Calculated properties

PBEsol run on cubic B6Ca (Pm-3m) finished: isotropic shear modulus μ (Hill approximation) = 84.16 GPa, VRH Young's modulus = 213.4 GPa, stiffness matrix element C11 = 440.4 GPa, stiffness matrix element C12 = 9.62 GPa, stiffness matrix element C44 = 39.40 GPa, Poisson's ratio νH in the Hill approximation = 0.268 [experiment: Young's modulus = 451.11 GPa (293 K)]
PET-OMat-S (machine-learned potential) run on tetragonal AlRu2Ti3 (P4/mmm), with the lattice vectors of Ti3Cu2Al finished: isotropic shear modulus μ (Hill approximation) = 51.96 GPa, VRH Young's modulus = 139.8 GPa, stiffness matrix element C11 = 323.1 GPa, stiffness matrix element C12 = 63.16 GPa, stiffness matrix element C13 = 116.0 GPa, stiffness matrix element C33 = 163.4 GPa
MACE-MPA-0 (machine-learned potential) run on orthorhombic Ag4MnPd3 (Immm) finished: isotropic shear modulus μ (Hill approximation) = 37.04 GPa, VRH Young's modulus = 99.72 GPa, Poisson's ratio νH in the Hill approximation = 0.346, vL (polycrystal) = 3.949 km s⁻¹, polycrystalline transverse sound velocity = 1.916 km s⁻¹, θD^el = 251.4 K
r²SCAN+D3(BJ) run on triclinic BiP4Sb3Se4 (P1) finished: isotropic shear modulus μ (Hill approximation) = 11.64 GPa, VRH Young's modulus = 28.98 GPa, Poisson's ratio νH in the Hill approximation = 0.245
PET-OMat-S (machine-learned potential) run on rhombohedral C3N4Ti5Zr2 (R3m) finished: isotropic shear modulus μ (Hill approximation) = 156.4 GPa, VRH Young's modulus = 387.9 GPa, stiffness matrix element C11 = 451.2 GPa, stiffness matrix element C12 = 143.2 GPa, stiffness matrix element C13 = 151.9 GPa, stiffness matrix element C33 = 442.4 GPa
r2SCAN run on tetragonal ordered NaZnAs0.5P0.5 (P-4m2) finished: isotropic shear modulus μ (Hill approximation) = 13.74 GPa, VRH Young's modulus = 37.90 GPa, stiffness matrix element C11 = 75.95 GPa, stiffness matrix element C12 = 54.94 GPa, stiffness matrix element C13 = 26.13 GPa
r2SCAN run on MgV2S4 (Imm2), at 4 GPa finished: isotropic shear modulus μ (Hill approximation) = 38.42 GPa, VRH Young's modulus = 103.0 GPa, Poisson's ratio νH in the Hill approximation = 0.341, vL (polycrystal) = 6.526 km s⁻¹, polycrystalline transverse sound velocity = 3.204 km s⁻¹
PET-OMat-S (machine-learned potential) run on rhombohedral ordered Mg0.25Cd0.5Zn0.25Te (R3m), R3m configuration, 30% heteroatomic pairs finished: isotropic shear modulus μ (Hill approximation) = 13.80 GPa, VRH Young's modulus = 36.68 GPa, stiffness matrix element C11 = 57.06 GPa, stiffness matrix element C12 = 26.27 GPa, stiffness matrix element C13 = 22.88 GPa, stiffness matrix element C33 = 64.18 GPa
SevenNet-0+D3(BJ) (machine-learned potential) run on Ga6Te2Se3S (P3m1) finished: isotropic shear modulus μ (Hill approximation) = 13.17 GPa, VRH Young's modulus = 33.94 GPa, stiffness matrix element C11 = 61.50 GPa, stiffness matrix element C12 = 23.56 GPa, stiffness matrix element C13 = 11.81 GPa, stiffness matrix element C33 = 35.93 GPa
SevenNet-l3i5 (machine-learned potential) run on trigonal ordered Zr0.75Ti0.25Bi (P3m1) finished: isotropic shear modulus μ (Hill approximation) = 17.09 GPa, VRH Young's modulus = 47.47 GPa, stiffness matrix element C11 = 77.24 GPa, stiffness matrix element C12 = 65.77 GPa, stiffness matrix element C13 = 69.20 GPa, stiffness matrix element C33 = 78.90 GPa
PET-OMat-S (machine-learned potential) run on Pd7Cu (Fmmm) finished: isotropic shear modulus μ (Hill approximation) = 37.64 GPa, VRH Young's modulus = 104.5 GPa, Poisson's ratio νH in the Hill approximation = 0.388, vL (polycrystal) = 4.269 km s⁻¹, polycrystalline transverse sound velocity = 1.829 km s⁻¹, θD^el = 250.0 K
SevenNet-0 (machine-learned potential) run on orthorhombic Co2Ge3Hf3V (Amm2) finished: isotropic shear modulus μ (Hill approximation) = 42.40 GPa, VRH Young's modulus = 117.1 GPa, Poisson's ratio νH in the Hill approximation = 0.381, vL (polycrystal) = 4.518 km s⁻¹, polycrystalline transverse sound velocity = 1.980 km s⁻¹, θD^el = 265.6 K
MACE-MPA-0 (machine-learned potential) run on monoclinic Ag2Au9Co (C2/m) finished: isotropic shear modulus μ (Hill approximation) = 24.08 GPa, VRH Young's modulus = 67.85 GPa, Poisson's ratio νH in the Hill approximation = 0.409, vL (polycrystal) = 3.112 km s⁻¹, polycrystalline transverse sound velocity = 1.221 km s⁻¹, θD^el = 158.6 K
MACE-MPA-0 (machine-learned potential) run on modified-fluorite O2Ru finished: isotropic shear modulus μ (Hill approximation) = 115.3 GPa, VRH Young's modulus = 304.7 GPa, stiffness matrix element C11 = 448.6 GPa, stiffness matrix element C12 = 202.8 GPa, stiffness matrix element C44 = 110.5 GPa, Poisson's ratio νH in the Hill approximation = 0.322 [experiment: C44 = 144 GPa (Brillouin scattering)]
PET-OMAD-S (machine-learned potential) run on tetragonal ClHRb2 (P4/mmm) finished: isotropic shear modulus μ (Hill approximation) = 8.93 GPa, VRH Young's modulus = 22.14 GPa, stiffness matrix element C11 = 25.31 GPa, stiffness matrix element C12 = 12.63 GPa, stiffness matrix element C13 = 4.03 GPa, stiffness matrix element C33 = 35.64 GPa
EAM (force field) run on orthorhombic Ag3Ni5 (Pmm2) finished: isotropic shear modulus μ (Hill approximation) = 25.78 GPa, VRH Young's modulus = 72.12 GPa, Poisson's ratio νH in the Hill approximation = 0.399, vL (polycrystal) = 4.057 km s⁻¹, polycrystalline transverse sound velocity = 1.665 km s⁻¹, θD^el = 234.1 K
PET-OMat-S (machine-learned potential) run on rhombohedral ordered Hg0.75Zn0.25S0.25Te0.75 (R3m) finished: isotropic shear modulus μ (Hill approximation) = 14.19 GPa, VRH Young's modulus = 37.82 GPa, stiffness matrix element C11 = 62.20 GPa, stiffness matrix element C12 = 28.61 GPa, stiffness matrix element C13 = 22.43 GPa, stiffness matrix element C33 = 67.63 GPa
PET-OMAD-S (machine-learned potential) run on Pd4CuAu (C2/m) finished: isotropic shear modulus μ (Hill approximation) = 47.66 GPa, VRH Young's modulus = 131.5 GPa, Poisson's ratio νH in the Hill approximation = 0.380, vL (polycrystal) = 4.327 km s⁻¹, polycrystalline transverse sound velocity = 1.905 km s⁻¹, θD^el = 262.8 K
PET-OMAD-S (machine-learned potential) run on tetragonal ordered Cs0.5K0.5MgSb0.75As0.25 (I4mm) finished: isotropic shear modulus μ (Hill approximation) = 12.53 GPa, VRH Young's modulus = 31.17 GPa, stiffness matrix element C11 = 48.89 GPa, stiffness matrix element C12 = 7.36 GPa, stiffness matrix element C13 = 12.64 GPa, stiffness matrix element C33 = 25.28 GPa
PET-OMat-S (machine-learned potential) run on MnNi3 (P63/mmc) finished: isotropic shear modulus μ (Hill approximation) = 82.42 GPa, VRH Young's modulus = 212.2 GPa, stiffness matrix element C11 = 287.8 GPa, stiffness matrix element C12 = 119.9 GPa, stiffness matrix element C13 = 89.52 GPa, stiffness matrix element C33 = 325.7 GPa
SevenNet-0 (machine-learned potential) run on cubic LiRhSbSc (F-43m) finished: isotropic shear modulus μ (Hill approximation) = 19.47 GPa, VRH Young's modulus = 55.30 GPa, stiffness matrix element C11 = 122.4 GPa, stiffness matrix element C12 = 111.3 GPa, stiffness matrix element C44 = 41.92 GPa, Poisson's ratio νH in the Hill approximation = 0.420
PBEsol run on RbUF6 (R-3) finished: isotropic shear modulus μ (Hill approximation) = 7.54 GPa, VRH Young's modulus = 18.92 GPa, stiffness matrix element C11 = 31.94 GPa, stiffness matrix element C12 = 9.99 GPa, stiffness matrix element C13 = 2.73 GPa, stiffness matrix element C33 = 23.87 GPa
CHGNet 0.3.0+D3(BJ) (machine-learned potential) run on cubic Xe (Fm-3m), P = 4 GPa finished: isotropic shear modulus μ (Hill approximation) = 4.35 GPa, VRH Young's modulus = 12.58 GPa, stiffness matrix element C11 = 41.46 GPa, stiffness matrix element C12 = 37.85 GPa, stiffness matrix element C44 = 7.73 GPa, Poisson's ratio νH in the Hill approximation = 0.446
MACE-MPA-0 (machine-learned potential) run on monoclinic AsI4O12Rb (C2) finished: isotropic shear modulus μ (Hill approximation) = 8.06 GPa, VRH Young's modulus = 19.39 GPa, Poisson's ratio νH in the Hill approximation = 0.203, vL (polycrystal) = 2.314 km s⁻¹, polycrystalline transverse sound velocity = 1.413 km s⁻¹, θD^el = 172.1 K
SevenNet-0 (machine-learned potential) run on tetragonal Ge3Pd4Sr2Zn (P-4m2), with the lattice vectors of Sr2Pd4ZnSi3 finished: isotropic shear modulus μ (Hill approximation) = 15.14 GPa, VRH Young's modulus = 43.39 GPa, stiffness matrix element C11 = 128.9 GPa, stiffness matrix element C12 = 81.41 GPa, stiffness matrix element C13 = 111.9 GPa, stiffness matrix element C33 = 143.1 GPa
MACE-MPA-0 (machine-learned potential) run on TiMnCoGa (F-43m) finished: isotropic shear modulus μ (Hill approximation) = 83.69 GPa, VRH Young's modulus = 210.8 GPa, stiffness matrix element C11 = 206.9 GPa, stiffness matrix element C12 = 115.6 GPa, stiffness matrix element C44 = 125.4 GPa, Poisson's ratio νH in the Hill approximation = 0.259
PET-OMAD-S (machine-learned potential) run on tetragonal In6LuY (P4/mmm) finished: isotropic shear modulus μ (Hill approximation) = 25.07 GPa, VRH Young's modulus = 66.19 GPa, stiffness matrix element C11 = 86.29 GPa, stiffness matrix element C12 = 45.78 GPa, stiffness matrix element C13 = 49.44 GPa, stiffness matrix element C33 = 90.26 GPa
optPBE-vdW run on AlTeF (P-1) finished: isotropic shear modulus μ (Hill approximation) = 12.15 GPa, VRH Young's modulus = 30.38 GPa, Poisson's ratio νH in the Hill approximation = 0.250
PET-OMat-S (machine-learned potential) run on tetragonal Ag4Sc5Sn (P4/mmm), with the lattice vectors of Sc5Ag4Al finished: isotropic shear modulus μ (Hill approximation) = 22.79 GPa, VRH Young's modulus = 62.90 GPa, stiffness matrix element C11 = 96.29 GPa, stiffness matrix element C12 = 82.79 GPa, stiffness matrix element C13 = 82.40 GPa, stiffness matrix element C33 = 100.3 GPa
SevenNet-0 (machine-learned potential) run on Ga5Al3N4As4 (R3m) finished: isotropic shear modulus μ (Hill approximation) = 27.80 GPa, VRH Young's modulus = 74.45 GPa, stiffness matrix element C11 = 93.13 GPa, stiffness matrix element C12 = 47.10 GPa, stiffness matrix element C13 = 70.97 GPa, stiffness matrix element C33 = 193.8 GPa
PBEsol run on Ba2VInAl2S8 (P-42m) finished: isotropic shear modulus μ (Hill approximation) = 15.83 GPa, VRH Young's modulus = 41.04 GPa, stiffness matrix element C11 = 56.55 GPa, stiffness matrix element C12 = 17.15 GPa, stiffness matrix element C13 = 17.68 GPa, stiffness matrix element C33 = 91.09 GPa
Stillinger-Weber (force field) run on Cd5HgS3Se3 (P3m1) finished: isotropic shear modulus μ (Hill approximation) = 32.98 GPa, VRH Young's modulus = 83.17 GPa, stiffness matrix element C11 = 104.5 GPa, stiffness matrix element C12 = 37.10 GPa, stiffness matrix element C13 = 32.55 GPa, stiffness matrix element C33 = 107.9 GPa